Simulation summary

Experiment gives GeS (Pnma) a density of 4.2 g/cm³ (orthorhombic, B16 type) and a = 10.481, b = 3.646, c = 4.299 Å (diffraction, on the paper's own axes). According to rev-vdW-DF2, orthorhombic germanium(II) sulfide (No. 62) has a density of 4.155 g/cm³, a mean distance to the nearest neighbour of 2.458 Å, a lattice constant a of 10.60 Å, a lattice constant b of 3.685 Å, a lattice constant c of 4.283 Å and a shortest distance from Ge to another atom of 2.458 Å.